* hexagonal Bi₅Ti₃Cs in P6/mmm: vdW-DF3-opt2 net magnetization 0.00 μB per atom
* KZn4(BO3)3 in P2/c, on the r2SCAN structure: r²SCAN0 calculated VBM–CBM gap 5.80 eV
* orthorhombic lanthanum rhodium oxide: r²SCAN+D3 ΔEf -2.42 eV atom⁻¹
* trigonal ZnMn₂As₂ in P3̄m1: PBE+D3 spin magnetic moment of Mn 1.08 Bohr magnetons
* monoclinic strontium yttrium tantalate in P2₁/c: r²SCAN+D3 static dielectric constant 25.3; vs measured: Sr(Y0.5Ta0.5)O3 (alloy, perovskite): static permittivity = 28 (ceramic, microwave frequency)
* CeB6 in Pm-3m: MS2 lattice constant a 4.114 Å; vs measured: a = 4.141 Å (cubic hexaboride)
* Na2MnGe2Se6 in I4/mcm: revTPSS ΔEf -0.63 eV atom⁻¹
* AlTa₄C₃ MAX phase: LAK lattice constant a 3.106 Å, unit-cell parameter c 24.735 Å; vs measured: a = 3.09, c = 23.7 Å (β)
* AlB2-type HfB2 in P6/mmm: DFT-HSE06 bulk modulus 262 GPa; vs measured: bulk modulus = 282 GPa (powder, radial X-ray diffraction under pressure)
* α-IrV in Cmmm: vdW-DF3-opt2 cell volume per atom 13.6 Å3/atom; vs measured: volume = 13.67 Å³/atom (diffraction)
* hexagonal titanium aluminium carbide 312 in P6₃/mmc: optB86b-vdW ΔEf -0.85 eV atom⁻¹
* tetragonal Ru₂USi₂ in I4/mmm: BLYP lattice constant a 4.233 Å, unit-cell parameter c 9.699 Å; vs measured: a = 4.133, c = 9.584 Å (tetragonal ThCr2Si2-type, single crystal, 300 K, single-crystal X-ray diffraction)